Computed values

## Zn₃SSeTe (space group Cm, monoclinic)
DFT-r2SCAN results
average nearest-neighbor distance at the 4-coordinate Zn site: 2.482 Å

## Pd₂Cu₂Zn (space group I4/mmm, tetragonal)
DFT (LDA) results
mean atomic volume: 12.4 Å³ per atom

## Sr2YScPt4Zn2 (space group C222)
DFT-PBEsol results
B0: 89 GPa

## In5AsSb4 (space group R3m)
DFT-HSE06 results
density of states N(E) averaged over approximately EF ± 0.2 eV: 0.025 states/eV per atom

## HfZrV10 (space group C2/m)
DFT-HSE06 results
density of states N(E) averaged over approximately EF ± 0.4 eV: 1.202 states/eV per atom

## BaZn₂AgSi (space group I4mm, tetragonal)
DFT-r2SCAN results
phonon-induced electrical resistivity parallel to the basal plane at 300 K: 34.38 μΩ·cm
ρc (phonon-limited, 300 K): 34.12 μΩ·cm
λep: 0.711
300 K electron mean free path: 5.118 nm

## Ir₅Pt₃ (space group P4/mmm, tetragonal), at 2.5 GPa
DFT-PBEsol results
lowest optical phonon frequency at Γ (imaginary shown as negative): 52.53 cm^-1

## LaGaSe₂ (space group R3̄m, rhombohedral)
DFT-PBEsol results
conduction-band effective mass: 0.61 m_0

## GeO₂ (space group I4̄m2, tetragonal)
DFT-HSE06 results
theoretical minimum vertical band gap: 5.740 eV
lab value: GeO2 (rutile, P42/mnm): band gap = 4.68 eV

## Al4P3As (space group P-4m2)
DFT (LDA) results
conduction-band effective mass: 0.31 m_0

## Ti₃Ir₂Pt (space group P4/mmm, tetragonal), -1.2% biaxial strain parallel to (001)
DFT-HSE06 results
lowest optical phonon frequency at Γ (imaginary shown as negative): 63.22 cm^-1

## Zr6PtAl2 (space group P-62m)
PET-OMAD-S (machine-learned potential) results
remark: without LO-TO splitting
highest optical phonon frequency at Γ: 303 cm^-1

## TiPtSSe₃ (space group Pm, monoclinic)
DFT (LDA) results
remark: doubtful: it includes the strain energy of another functional's geometry
heat of formation: -0.79 eV atom⁻¹

## La2Ni2Al (space group Immm)
SevenNet-l3i5 (machine-learned potential) results
arithmetic mean of the Voigt and Reuss shear moduli: 16.48 GPa
aggregate Young's modulus Y (VRH): 45.94 GPa
ν (Hill average): 0.394
vL (polycrystal): 3.764 km s⁻¹
aggregate shear-wave velocity VS: 1.573 km s⁻¹
Debye temperature ΘD from the average sound velocity: 191.8 K

## YIr₂Zn (space group R3m, rhombohedral)
HISS results
density of states N(E) averaged over approximately EF ± 0.2 eV: 0.349 states/eV per atom
average Fermi velocity: 6.448 10⁵ m/s

## InGa₃AlN₅ (space group R3m, rhombohedral)
DFT (LDA) results
theoretical Eg: 0.85 eV

## VMoSi₄ (space group C2/m, monoclinic)
DFT-PBEsol results
density of states N(E) averaged over approximately EF ± 0.2 eV: 0.352 states/eV per atom
arithmetic mean of the Voigt and Reuss shear moduli: 160.9 GPa
aggregate Young's modulus Y (VRH): 381.2 GPa
ħω_p (directional average): 3.555 eV
product of resistivity and electron mean free path, averaged over directions: 16.92 10⁻¹⁶ Ω m²
ν (Hill average): 0.185

## Co3Si (space group Pm-3m)
DFT-HSE06 results
remark: without LO-TO splitting
highest optical phonon frequency at Γ: 314 cm^-1

## PbSnSSe (space group R3m), +1.6% biaxial strain in the (0001) plane
DFT-r2SCAN results
lowest optical phonon frequency at Γ (imaginary shown as negative): -62.05 cm^-1

## Cs₂ScInTe₄ (space group C2, monoclinic)
DFT-PBEsol results
B0: 12 GPa

## LaPt₃Ga₄ (space group P4/mmm, tetragonal)
DFT-HSE06 results
mean atomic volume: 19.0 Å³ per atom

## CsLuS₂O₈ (space group P3̄m1, trigonal)
DFT (LDA) results
conduction-band effective mass: 0.69 m_0

## L12 Ni₃Fe (space group Pm3̄m, cubic), +2.4% biaxial strain parallel to (001)
DFT (LDA) results
mean atomic volume: 10.4 Å³ per atom
lab value: unstrained Ni3Fe (Pm-3m): volume = 11.14 Å³/atom (diffraction)

## Ag₂B₂TeS₂Se (space group C2, monoclinic)
DFT-r2SCAN results
remark: without LO-TO splitting
highest optical phonon frequency at Γ: 667 cm^-1